Computed values

lead zirconate titanate 50/50 (Pmm2); GGA-PBEsol (remark: doubtful); harmonic average of the effective mass of holes over crystal directions 0.518 mₑ
NiCu (Cmmm), at 9 GPa; GGA-PBE; unit cell dimension a 2.585 angstrom; lattice constant b 4.088 angstrom; cell length c 4.103 angstrom; density 9.361 g cm⁻³; average nearest-neighbor distance 2.419 angstrom; minimum first-shell distance around Ni 2.419 angstrom
TiMoSe₄ (P6̄m2), +1.5% uniaxial strain along [0001]; optB86b-vdW; average DOS within approximately ±0.2 eV of the Fermi level 0.222 states/eV per atom
TiHf₂NbO₈ (Cmm2), +1.5% shear strain between [001] and [100]; DFT-LDA; net magnetization 0.1 μB/atom
titanium monosilicide (Cmmm), +2% uniaxial strain along [010], other dimensions held; MACE-MPA-0 (machine-learned potential); lowest ω_opt(Γ) (< 0 if imaginary) 132.8 cm⁻¹
Ga3PAs2 (P3m1), -1.5% biaxial strain in the (0001) plane; GGA-PBE; calculated minimum direct band gap 0.630 eV
V₃Ni₂Si (Fd3̄m); GGA-PBE; cell volume per atom 12 Å^3/atom
HfSn₃Se₆S₂, 2D slab, +1.5% biaxial strain in its plane; r²SCAN; ionisation energy 6.6 eV
Nb₂O₃Se (P3m1), -1.5% biaxial strain in the (0001) plane; DFT-LDA; average DOS within approximately ±0.2 eV of the Fermi level 1.030 states/eV per atom
magnesium germanium nitride (P3m1), -1.5% uniaxial strain along [0001]; r²SCAN; strain-induced change in total energy 2.405 meV/atom; σ (uniaxial, tension positive) -4.032 GPa
InNa3S2 (Pmmm); r²SCAN; modulus of rigidity (Hill average) 8.99 GPa; Young's modulus (Voigt–Reuss–Hill average) 23.86 GPa; ν_VRH 0.328; longitudinal wave speed cL in a polycrystal 3.766 km/s; transverse elastic wave velocity in the polycrystal 1.907 km/s; θD from the mean sound velocity 210.2 K
K2NiF4-type Sr₂CrO₄; GGA-PBEsol; density 5.489 g cm⁻³; average nearest-neighbor distance 2.072 angstrom; unit cell dimension a 3.751 angstrom; cell length c 12.52 angstrom; avg. NN distance at the Cr site (6 neighbors) 1.906 angstrom; vs experimental value: a = 3.819, c = 12.505 Å (powder XRD)
SnTi₂S₆ (P3̄m1); HSE; calculated minimum direct band gap 1.192 eV
Ti₉Nb (P6̄m2), +3% uniaxial strain along [0001]; GGA-PBEsol; cell volume per atom 17 Å^3/atom
RuPd₂NiSi₄ (Pm), +1.2% uniaxial strain along [100]; GGA-PBEsol; cell volume per atom 14 Å^3/atom
Ti₂AgCu (P4mm), +1.12% shear strain between [001] and [100]; GGA-PBEsol; calculated energy gap 0.0 eV